Computed values

MS2 predicts that antifluorite Li<sub>2</sub>O has a volume per atom of 8.2 Å3/atom. When it is measured, the volume is 8.22 Å³/atom (diffraction).
LDA gives rhombohedral SnBiSbTe<sub>4</sub> in R3m a volume per atom of 31.8 Å3/atom.
PBE predicts that orthorhombic SnGeO<sub>4</sub>(010) in Cmmm (9.8 Å thick) has a calculated minimum direct band gap of 0.887 eV.
r2SCAN+D3(BJ)-ATM gives a neutral lithium interstitial (Li<sub>i</sub>) in monoclinic Ga<sub>3</sub>P<sub>2</sub>As in Cm (36-atom simulation cell, with respect to the elemental phases) a defect formation enthalpy ΔH<sub>f</sub> of 0.62 eV.
PET-MAD-S 1.6 (machine-learned potential) predicts that monoclinic In<sub>6</sub>Ga<sub>4</sub>P<sub>6</sub>SbAs<sub>3</sub> in Pm has an E<sub>f</sub> of -0.36 eV/atom.
r²SCAN predicts that the (100) surface of SrPd2Ge2 in I4/mmm (4.4 Å film) has a surface energy γ of 0.96 J/m².
r²SCAN predicts that hexagonal Ba<sub>2</sub>Li<sub>2</sub>CS in P-6m2 has a lattice parameter a of 4.174 Å, a lattice parameter c of 8.724 Å, a crystallographic density D<sub>x</sub> of 4.197 g cm⁻³, an average nearest-neighbour interatomic distance of 2.610 Å and a shortest nearest-neighbor distance of 2.410 Å.
PBEsol gives the neutral tin vacancy (V<sub>Sn</sub>) (site 2 of 2) in orthorhombic SnO<sub>2</sub> in Cmmm (24-atom simulation cell, -2.4% equibiaxial strain parallel to (110)) a calculated largest eigenvalue gap in the neighborhood of the Fermi level of 1.026 eV and a calculated HOMO-LUMO energy gap ΔE<sub>HL</sub> of 0.000 eV. As measured, undoped SnO2 (rutile, P42/mnm) has a band gap of 3.59 eV.
PET-MAD-S 1.6 (machine-learned potential) gives orthorhombic Cd<sub>3</sub>ZnS<sub>2</sub>Te<sub>2</sub> in Cmm2 an arithmetic mean of the Voigt and Reuss shear moduli of 17.54 GPa, a Hill-averaged Young's modulus of 47.05 GPa, a maximum zone-centre vibrational frequency of the computational cell of 256.4 cm⁻¹, a polycrystalline Poisson's ratio ν (Hill average) of 0.341, a longitudinal sound speed in the polycrystalline material of 3.710 km s⁻¹ and a shear sound speed (polycrystalline) of 1.822 km s⁻¹.
MACE-MPA-0 (machine-learned potential) gives monoclinic FeMoPSb in Pm an arithmetic mean of the Voigt and Reuss shear moduli of 73.64 GPa and a Hill-averaged Young's modulus of 186.5 GPa.
PBEsol gives a neutral O interstitial in Cu3Pt in Pm-3m (32-atom cell) an electronic density of states near the Fermi level (within about 0.4 eV) of 0.383 states/eV per atom.
r²SCAN predicts that orthorhombic GeS has a hole effective mass (harmonic mean over directions) of 0.495 m0. When it is measured, the hole mass is 1.59 m_e (orthorhombic layered, along b, 77 K, ARPES).